When orthorhombic Mg11La5Co6 in Cmmm, no. 65 is calculated with GGA-PBE, the maximum site-projected spin moment is 0.590 Bohr magnetons.

When Hf3ZrO8 in I-42m (-3% uniaxial strain along [001], other dimensions held) is calculated with PW91, the conduction-band effective mass is 0.76 m₀.

When orthorhombic BiSbS2I2 in Pmn2_1, no. 31 (+1.5% uniaxial strain parallel to [100]) is calculated with DFT-LDA, the volume per atom is 28.1 Å³/atom.

We ran GGA-PBEsol on trigonal TaNbCN in P3m1, no. 156 and found that its lowest Γ-point phonon frequency excluding acoustic modes (imaginary reported as negative) is 98.13 cm⁻¹.

We ran GGA-PBE on tetragonal lutetium niobate in P-4m2, no. 115 and found that its harmonic average of the effective mass of holes over crystal directions is 1.541 m₀.

When monoclinic ordered Sn0.25Si0.25Ge0.5 in Cm, no. 8 is calculated with GGA-PBEsol, the min. Sn–1NN distance is 2.585 Å and the maximum distance from Sn to its first-shell neighbors is 2.663 Å.

When monoclinic NiZn2Ta2O8 in C2/c, no. 15 is calculated with r²SCAN, the net magnetization is 0.15 μB/atom.

We ran GGA-PBEsol on Na3Ag3O2I2 in P-4m2 (-1% biaxial strain in the (001) plane) and found that its a-axis lattice constant is 4.589 Å, its cell length c is 9.087 Å, its mass density is 5.886 g/cc, its average distance from each atom to its closest neighbor is 2.451 Å, its min. Ag–1NN distance is 2.219 Å and its maximum distance from Ag to its first-shell neighbors is 2.299 Å.

We ran PET-OMAD-S (machine-learned potential) on monoclinic SnGeSiN4 in Pm, no. 6 and found that its bulk modulus K is 162 GPa.

When Nb2AlC MAX phase (lattice parameters set to Nb2GaC values) is calculated with PET-OMat-S (machine-learned potential), the second-order elastic constant C44 is 130.1 GPa.

When monoclinic K3TaNb2O9 in Cm, no. 8 is calculated with SevenNet-0 (machine-learned potential), the volume per atom is 13.5 Å³/atom.

We ran PBE+D3(BJ) on hexagonal AlB7N8 in P-6m2, no. 187 and found that its volume per atom is 9.7 Å³/atom.

We ran DFT-LDA on WZ indium arsenide (lattice parameters set to InP values) and found that its calculated Eg^dir is 0.215 eV. In experiments on InAs (wurtzite, P63mc), the band gap is 0.48 eV (nanostructure, 10 K, polarized photocurrent spectroscopy).

When KTlBr2 in P-3m1 is calculated with MACE-MPA-0 (machine-learned potential), the volume per atom is 38.1 Å³/atom.

We ran SevenNet-0 (machine-learned potential) on tetragonal VHfCN in I-4m2, no. 119 and found that its formation enthalpy is -0.99 eV/atom.

We ran PET-OMat-S (machine-learned potential) on a sheet of PtSSe (+3% biaxial strain in its plane) and found that its total energy per atom referenced to zero strain is 18.58 meV per atom and its mean normal membrane stress (tension positive) is 2.437 N/m.